* LaNiRhSn2 (P4/nmm): r2SCAN lattice constant a 4.453 angstrom, unit-cell parameter c 10.54 angstrom, density ρ 8.549 g/cc, avg. NN distance rNN 2.731 angstrom, minimum first-shell distance around Sn 2.524 angstrom, distance from tin to the furthest atom in its first coordination sphere 2.641 angstrom
* Y2MnS4 (Cmc2_1), no spin: PBEsol lattice constant a 3.713 angstrom, unit-cell parameter b 10.41 angstrom, unit-cell parameter c 13.08 angstrom, density ρ 4.743 g/cc, avg. NN distance rNN 2.423 angstrom [measured: Y2MnS4 (Y2MnS4 type, Cmc21): density = 3.94 g/cm³]
* BaTiO3 (I4/m): r2SCAN lattice constant a 12.60 angstrom, unit-cell parameter c 3.847 angstrom, density ρ 5.073 g/cc, avg. NN distance rNN 1.978 angstrom [measured: BaTiO3 (P4mm): density = 5.9 g/cm³]
* Ag2TlInS4 (I-4): r2SCAN lattice constant a 5.909 angstrom, unit-cell parameter c 11.52 angstrom, density ρ 5.478 g/cc, avg. NN distance rNN 2.511 angstrom
* ikunolite (Bi4S3) (R-3m): r2SCAN+rVV10 lattice constant a 4.164 angstrom, unit-cell parameter c 39.93 angstrom, density ρ 7.742 g/cc, avg. NN distance rNN 2.866 angstrom [measured: a = 4.15, c = 39.19 Å (ikunolite), density = 7.97 g/cm³ (ikunolite)]
* NiZnAs (F-43m): r2SCAN lattice constant a 5.618 angstrom, density ρ 7.455 g/cc, avg. NN distance rNN 2.433 angstrom, shortest interatomic distance involving Ni 2.433 angstrom
* SeO2 (Pmc2_1), +2% biaxial strain in the (010) plane: HSE06+D3 lattice constant a 5.172 angstrom, unit-cell parameter b 4.453 angstrom, density ρ 4.021 g/cc, avg. NN distance rNN 1.676 angstrom, minimum first-shell distance around O 1.615 angstrom, distance from oxygen to the furthest atom in its first coordination sphere 1.797 angstrom [measured: unstrained SeO2 (downeyite, P42/mbc): density = 4.161 g/cm³ (X-ray)]
* MnRu4Pb3 (I4/mmm), -0.8% biaxial strain in the (001) plane: r2SCAN lattice constant a 4.551 angstrom, unit-cell parameter c 12.99 angstrom, density ρ 13.34 g/cc, avg. NN distance rNN 2.772 angstrom, minimum first-shell distance around Mn 2.775 angstrom, distance from manganese to the furthest atom in its first coordination sphere 2.775 angstrom
* Ba2Ca2Au4BiSb3 (Cm): PBEsol lattice constant a 18.77 angstrom, unit-cell parameter b 4.720 angstrom, unit-cell parameter c 8.176 angstrom, density ρ 8.741 g/cc, avg. NN distance rNN 2.923 angstrom, angle β between the conventional lattice vectors a and c 115.7 deg
* YHf2Co3 (P4/mmm): PBEsol lattice constant a 3.146 angstrom, unit-cell parameter c 9.692 angstrom, density ρ 10.78 g/cc, avg. NN distance rNN 2.684 angstrom
* Ta2Cr3C2N3 (P3m1), -0.75% biaxial strain in the (0001) plane: r2SCAN lattice constant a 2.803 angstrom, unit-cell parameter c 13.62 angstrom, density ρ 10.46 g/cc, avg. NN distance rNN 2.074 angstrom, minimum first-shell distance around Ta 2.203 angstrom, distance from tantalum to the furthest atom in its first coordination sphere 2.241 angstrom
* MnAl3 (P42/mnm), +0.8% biaxial strain in the (001) plane: PBEsol lattice constant a 6.248 angstrom, unit-cell parameter c 6.542 angstrom, density ρ 3.534 g/cc, avg. NN distance rNN 2.415 angstrom, minimum first-shell distance around Mn 2.413 angstrom, distance from manganese to the furthest atom in its first coordination sphere 2.485 angstrom [measured: unstrained MnAl3 (phase not stated): density = 3.896 g/cm³ (X-ray)]
* AgCrP2S6 (P2/c): r2SCAN+rVV10 (remark: not the ground state) lattice constant a 6.762 angstrom, unit-cell parameter b 10.56 angstrom, unit-cell parameter c 5.914 angstrom, density ρ 3.388 g/cc, avg. NN distance rNN 2.121 angstrom, angle β between the conventional lattice vectors a and c 106.0 deg [measured: a = 6.745, b = 10.632 Å (powder, X-ray diffraction, on the paper's own axes)]
* CO2 (Pa-3): HSE06+D3 lattice constant a 5.681 angstrom, density ρ 1.595 g/cc, avg. NN distance rNN 1.162 angstrom, shortest interatomic distance involving C 1.162 angstrom [measured: a = 5.641 Å (cubic), density = 1.627 g/cm³ (solid, 143 K)]
* ZnN6 (C2), +0.8% biaxial strain in the (010) plane: HSE06 lattice constant a 11.26 angstrom, unit-cell parameter b 5.710 angstrom, unit-cell parameter c 7.291 angstrom, density ρ 2.357 g/cc, avg. NN distance rNN 1.281 angstrom, minimum first-shell distance around N 1.133 angstrom
* Nb2Fe3Co (P6_3/mmc), at 4 GPa: PBEsol lattice constant a 4.660 angstrom, unit-cell parameter c 7.758 angstrom, density ρ 9.386 g/cc, avg. NN distance rNN 2.452 angstrom, minimum first-shell distance around Co 2.373 angstrom, distance from cobalt to the furthest atom in its first coordination sphere 2.373 angstrom
* LaRuGeSi (P21/m): r2SCAN lattice constant a 4.521 angstrom, unit-cell parameter b 4.194 angstrom, unit-cell parameter c 8.522 angstrom, density ρ 7.176 g/cc, avg. NN distance rNN 2.574 angstrom, angle β between the conventional lattice vectors a and c 102.6 deg
* Rh5Ge (C2/m), +3% biaxial strain in the (001) plane: r2SCAN lattice constant a 4.807 angstrom, unit-cell parameter b 8.365 angstrom, unit-cell parameter c 4.564 angstrom, density ρ 11.33 g/cc, avg. NN distance rNN 2.664 angstrom, minimum first-shell distance around Ge 2.653 angstrom
* TiCo6Si5 (Cmmm), at 1.5 GPa: PBEsol lattice constant a 3.995 angstrom, unit-cell parameter b 12.08 angstrom, unit-cell parameter c 5.296 angstrom, density ρ 7.041 g/cc, avg. NN distance rNN 2.357 angstrom, minimum first-shell distance around Ti 2.431 angstrom
* Pd12AuSn3 (P4/mmm): r2SCAN lattice constant a 4.006 angstrom, unit-cell parameter c 15.92 angstrom, density ρ 11.89 g/cc, avg. NN distance rNN 2.805 angstrom, minimum first-shell distance around Pd 2.781 angstrom, distance from palladium to the furthest atom in its first coordination sphere 2.855 angstrom
* PdPtBi2O8 (P2/m), -1% biaxial strain in the (100) plane: PBEsol lattice constant a 4.858 angstrom, unit-cell parameter b 6.603 angstrom, unit-cell parameter c 4.795 angstrom, density ρ 9.151 g/cc, avg. NN distance rNN 2.027 angstrom, minimum first-shell distance around O 1.967 angstrom
* In2AlGa5P6Sb2 (Pm): r2SCAN lattice constant a 7.029 angstrom, unit-cell parameter b 4.059 angstrom, unit-cell parameter c 13.52 angstrom, density ρ 4.521 g/cc, avg. NN distance rNN 2.425 angstrom, angle β between the conventional lattice vectors a and c 100.0 deg
* Cu2CdGeSe2Te2 (Fmm2), -1.6% uniaxial strain along [100]: r2SCAN lattice constant a 8.314 angstrom, unit-cell parameter b 8.492 angstrom, unit-cell parameter c 11.64 angstrom, density ρ 5.861 g/cc, avg. NN distance rNN 2.495 angstrom, minimum first-shell distance around Te 2.551 angstrom
* Au2InBi2 (P2_1/m), -0.8% biaxial strain in the (100) plane: PBEsol lattice constant a 5.858 angstrom, unit-cell parameter b 4.479 angstrom, unit-cell parameter c 9.725 angstrom, density ρ 12.06 g/cc, avg. NN distance rNN 2.812 angstrom, minimum first-shell distance around Au 2.762 angstrom